At the DFT (PBEsol) level, NaLaSn2S6 (P4/mmm) shows a V/N of 24.3 Å³ per atom.
At the optB88-vdW level, SrPbAsI (R3m) shows a V/N of 35.9 Å³ per atom.
At the PET-OMat-S (machine-learned potential) level, rock salt AgCl shows a V/N of 22.0 Å³ per atom. When it is measured, the volume is 21.33 Å³/atom (diffraction).
At the DFT (PBE) level, CaCl2-type CaBr2 (Pnnm, No. 58) shows a V/N of 34.0 Å³ per atom. Measurements on it find a volume of 32.74 Å³/atom (diffraction).